Simulation summary

InCuSn (space group I4/mmm) / PET-MAD-S 1.6 (machine-learned potential) / G_Hill 18.71 GPa / aggregate Young's modulus Y (VRH) 50.96 GPa / single-crystal elastic constant C11 88.30 GPa / single-crystal elastic constant C12 47.52 GPa / single-crystal elastic constant C13 42.59 GPa / single-crystal elastic constant C33 113.9 GPa
SbVBr8 (space group P2), -4.5% biaxial strain in the (010) plane, other dimensions held / PBE+D3(BJ) (remark: doubtful: the gap is so narrow that the bands may be crossed or inverted) / calculated Eg^dir 0.132 eV
SiGe (space group Cm) / HSE06 / calculated Eg^dir 1.232 eV
Mg2SnGeO6 (space group No. 146) / MACE-MPA-0 (machine-learned potential) / single-crystal elastic constant C44 97.09 GPa
ScLuAl2O6 (space group No. 164) / WC / conduction-band effective mass 0.40 m_e
HfNF (space group F-43m), -3.6% uniaxial strain along [111], other dimensions held / r²SCAN+D3(BJ)-ATM / calculated Eg^dir 4.801 eV
Li4CaCdGe2 (space group No. 166), +2% biaxial strain in the (0001) plane / revTPSS / calculated band-gap energy 0.00 eV
FePdPt2 (space group No. 123) / PBEsol (remark: not the ground state) / net magnetization 1.08 μ_B/atom
NiSe (space group No. 186) / LDA / average volume per atom 17.1 Å^3/atom [experiment: NiSe (P63/mmc): volume 15.51 Å³/atom (diffraction)]
ordered Sn0.5Si0.5C (space group No. 156), P3m1 order with 25% unlike pairs / PBE / E − E(P63mc ordering) 16.77 meV/atom
Pb3Ti2O7 (space group No. 139) / SevenNet-l3i5 (machine-learned potential) / lowest zone-centre optic mode frequency (negative when imaginary) -143.4 cm-1
Hf2TiWO8 (space group Pmmm), +0.8% uniaxial strain along [100] / PBEsol / net magnetization 0.08 μ_B/atom
quartz (SiO2) (space group No. 154) / LDA (remark: doubtful: it includes the strain energy of another functional's geometry) / structural energy difference relative to the P6222 form -21.11 meV/atom
HfSn3O6 (space group P4/mmm), at 2 GPa / PBEsol / lattice parameter a 4.080 Å / lattice parameter c 8.082 Å / density ρ 7.782 g/cm^3 / mean nearest-neighbor separation 2.189 Å / smallest first-neighbour distance of hafnium 2.040 Å / d_max from Hf to its first coordination shell 2.045 Å
NbAs (space group No. 109), on the lattice of NbP / SevenNet-l3i5 (machine-learned potential) / G_Hill 81.61 GPa / aggregate Young's modulus Y (VRH) 223.4 GPa / single-crystal elastic constant C11 389.8 GPa / single-crystal elastic constant C12 278.8 GPa / single-crystal elastic constant C13 242.7 GPa / single-crystal elastic constant C33 301.9 GPa
Ga3AsSb2 (space group No. 44) / PBEsol / lattice parameter a 4.220 Å / b lattice parameter 12.65 Å / lattice parameter c 5.958 Å / density ρ 5.508 g/cm^3 / mean nearest-neighbor separation 2.521 Å